Calculated properties

r2SCAN predicts that WVSiGe3 (space group C2, no. 5) has a density of electronic states g(E) within roughly 0.2 eV on either side of the Fermi level of 0.497 states/eV per atom.
GAM gives the gold copper bromide AuCuBr6 (space group R-3, no. 148) ((0001) in-plane biaxial strain of -2%) a strain energy of 1.441 meV per atom and a half-trace of the in-plane stress tensor (compression negative) of -0.276 GPa.
r2SCAN predicts that PdPt3GeSi3 (space group R3, no. 146) (with the lattice vectors of PdNi3GeSi3) has an average nearest-neighbor distance ⟨d_NN⟩ of 2.370 Å and a mean Pt-site bond distance (CN = 13) of 2.667 Å.
r2SCAN+D3(BJ) gives C4H9N (space group P21/c, no. 14) a V/N of 7.5 Å^3/atom. In experiments on it, the volume is 8.10 Å³/atom (170 K, diffraction).